- Pt3B (P6_322): r2SCAN Wulff shape elongation 1.1, Wulff shape flatness 1, relative area of the most exposed facet family in the Wulff construction 30 %, mean surface energy of the equilibrium morphology 1.55 J m-2, E_f of a 5 nm nanoparticle -0.023 eV per atom, equilibrium crystal shape (ECS) sphericity Ψ 0.97
- NdTh2N3 (Fddd): r2SCAN density ρ 10.44 g/cm3, decomposition energy ΔE_d (compound minus competing phases) -4 meV per atom, total density of states (TDOS) at E_F 0.31 per eV per atom
- Mg3MoO6 (R3): a learned potential, on slabs that it relaxed and DFT didn't area-weighted surface energy of the Wulff shape (MLIP-relaxed slabs, no DFT relaxation) 1.40 J m-2, relative area of the predominant {hkl} family on the equilibrium crystal shape (ECS), from MLIP-optimized slabs without DFT reoptimization 32 %, Wulff shape flatness (MLIP-relaxed slabs, no DFT relaxation) 1.13, equilibrium crystal shape (ECS) elongation from MLFF-relaxed slabs without DFT relaxation 1, ECS sphericity from MLFF-relaxed slabs without DFT relaxation 0.95
- Cu72SnSi23 (P-6m2): r2SCAN computed band gap E_g 0.0 eV
- HfIn31Sb32 (P-43m): r2SCAN+rVV10 (remark: the magnetic order is undecided) net magnetic moment μ 0.0 Bohr magnetons per atom
- cobalt triantimonide (Im-3), temperature: 300: r2SCAN four-phonon scattering rate of heat-carrying phonons normalized to their total rate at 300 K (Boltzmann equation, r2SCAN functional) 4.0 %
- Ti3Cu4 (I4/mmm): r2SCAN density ρ 6.89 g/cm3, decomposition energy ΔE_d (compound minus competing phases) -3 meV per atom, E_coh per atom 4.37 eV per atom, total density of states (TDOS) at E_F 0.35 per eV per atom
- Y2Zr3Ge4 (Pnma): LDA V/N 20 Å3/atom
- Y2C electride (R-3m), compare: elements: RPBE volume V from the Hammer–Hansen–Nørskov functional (RPBE) 23.67 Å3/atom, RPBE enthalpy of formation ΔH_f at 0 K -0.303 eV per atom, largest magnetic moment on any atom in GGA-RPBE 0.04 μ_B; vs lab value: volume = 22.71 Å³/atom (diffraction)
- Ca2CdAs2 (Cmc2_1): r2SCAN+rVV10 net magnetic moment μ 0.0 Bohr magnetons per atom
- A15 Mo3Sn (Pm-3n): r2SCAN+rVV10 net magnetic moment μ 0.0 Bohr magnetons per atom
- K3BrCl2 (P-3m1): r2SCAN density ρ 2.27 g/cm3, decomposition energy ΔE_d (compound minus competing phases) 3 meV per atom, E_coh per atom 3.23 eV per atom